compound, space group, system, theory, result, lab value
Ni₂CdS₂O₁₀, "Fddd, orthorhombic", -, PBE+U, maximum site-projected spin moment 1.770 Bohr magnetons, -
Mn₂CaPAs, "P3m1, trigonal", at 4 GPa, PET-OMat-S (machine-learned potential), V/N 17.1 Å³/atom, -
rock-salt CaSe, Fm-3m, +0.75% uniaxial strain along [110], GW (G0W0@PBE), calculated smallest valence-to-conduction band gap at the same k-point 4.353 eV, unstrained CaSe (Fm-3m): smallest direct gap 4.9 eV
SnCuMg₆, "Amm2, orthorhombic", +1% biaxial strain in the (001) plane, DFT (PBE), V/N 21.5 Å³/atom, -